{"formula": "cubic LaAlO3", "sg": "Pm-3m", "case": "+2% biaxial strain in the (111) plane, other dimensions held", "xc": "RPBE+D3", "total energy per atom referenced to zero strain [meV per atom]": 11.68, "average in-plane normal stress (+ tensile, − compressive) [GPa]": 8.467}
{"formula": "ytterbium monosulfide (YbS)", "sg": "Fm-3m", "case": "on the lattice of YbSe", "xc": "PET-OMat-S (machine-learned potential)", "remark": "without LO-TO splitting", "ω_max(Γ) [cm⁻¹]": 199, "lab value": "unstrained YbS (Fm-3m): zone-centre TO phonon 203 cm⁻¹ (77 K, IR)"}
{"formula": "Re3B (rhenium boride)", "sg": "Cmcm", "case": "at 15 GPa", "xc": "PBEsol", "volume per atom [Å^3/atom]": 11.8, "lab value": "Re3B (Cmcm) at ambient pressure: volume 12.21 Å³/atom (diffraction)"}
{"formula": "KSrCO3F", "sg": "P-6m2", "case": "+1.5% uniaxial strain along [0001]", "xc": "PBE", "remark": "without LO-TO splitting", "ω_max(Γ) [cm⁻¹]": 1398}
{"formula": "Sn2CdZnO4 (tin cadmium zinc oxide)", "sg": "P4/mmm", "xc": "PBEsol", "mass density [g/cm3]": 7.209, "mean distance to the closest neighbouring atom [Å]": 2.374, "lattice parameter a [Å]": 4.821, "lattice parameter c [Å]": 4.749, "Sn-site bond length averaged over the 6 nearest neighbours [Å]": 2.399}
{"formula": "SrNi2As2 (strontium nickel arsenide)", "sg": "P4/nmm", "xc": "MACE-MPA-0 (machine-learned potential)", "volume per atom [Å^3/atom]": 17.6}
{"formula": "TaVN (tantalum vanadium nitride)", "sg": "P4/nmm", "xc": "PBE", "density of states within about 0.2 eV of the Fermi energy [states/eV per atom]": 0.413}
{"formula": "SbNbSe4", "case": "sheet", "xc": "PBEsol", "density of states within about 0.2 eV of the Fermi energy [states/eV per atom]": 0.205}
{"formula": "InAl3Sb4", "sg": "Amm2", "case": "on the lattice of GaAl3Sb4", "xc": "PET-MAD-S 1.6 (machine-learned potential)", "lowest optical phonon frequency at Γ (imaginary shown as negative) [cm⁻¹]": 27.19}
{"formula": "CuGaOSe", "sg": "P3m1", "xc": "PBE+U", "density of states within about 0.2 eV of the Fermi energy [states/eV per atom]": 0.378}
{"formula": "Ba3EuSi8 (barium europium silicide)", "sg": "Cmmm", "xc": "PBEsol", "enthalpy of formation [eV atom⁻¹]": -0.41}
{"formula": "Sc3In3AlN7 (scandium indium aluminum nitride)", "sg": "Cm", "xc": "mBJ", "directionally averaged hole effective mass (harmonic mean) [m0]": 0.835}
{"formula": "Na2Mn2B2O7", "sg": "Cc", "xc": "PBE+U", "enthalpy of formation [eV atom⁻¹]": -2.28}
{"formula": "Mg4ZrHfO8", "sg": "C2/m", "xc": "SevenNet-l3i5 (machine-learned potential)", "lowest optical phonon frequency at Γ (imaginary shown as negative) [cm⁻¹]": 84.33}
{"formula": "Heusler LiAg2In", "xc": "PBEsol", "mass density [g/cm3]": 8.140, "mean distance to the closest neighbouring atom [Å]": 2.817, "lattice parameter a [Å]": 6.506, "In-site bond length averaged over the 8 nearest neighbours [Å]": 2.817, "lab value": "a = 6.57 Å (290 K, X-ray powder diffraction)"}
{"formula": "Ta2Nb4C3", "sg": "P-3m1", "case": "+1.5% uniaxial strain along [1-100], other dimensions held", "xc": "PBE", "remark": "doubtful", "density of states within about 0.2 eV of the Fermi energy [states/eV per atom]": 0.340}
{"formula": "boron subphosphide (B6P)", "sg": "R-3m", "case": "-2% biaxial strain in the (10-10) plane", "xc": "CHGNet 0.3.0 (machine-learned potential)", "volume per atom [Å^3/atom]": 8.6}
{"formula": "MgSnGe2N4", "sg": "Cm", "case": "at 10 GPa", "xc": "PBEsol", "CBM effective mass [m0]": 0.57}
{"formula": "TiSSe", "case": "2D form", "xc": "HSEsol", "theoretical band gap Eg [eV]": 1.22}
{"formula": "TaWO4 (tantalum tungsten oxide)", "sg": "I-4m2", "xc": "PBEsol", "enthalpy of formation [eV atom⁻¹]": -2.27}
{"formula": "Sr2OCl2", "sg": "Cmmm", "case": "at 3 GPa", "xc": "r2SCAN", "remark": "doubtful", "directionally averaged hole effective mass (harmonic mean) [m0]": 2.102}
{"formula": "Cd2Zn2Se2TeS", "sg": "P3m1", "xc": "r2SCANh", "theoretical min. direct gap [eV]": 0.854}
{"formula": "GaCl2", "sg": "Pnna", "xc": "PBE", "CBM effective mass [m0]": 1.02}
{"formula": "Ta3Se8 (tantalum selenide)", "sg": "R-3", "xc": "MACE-MPA-0 (machine-learned potential)", "volume per atom [Å^3/atom]": 24.8}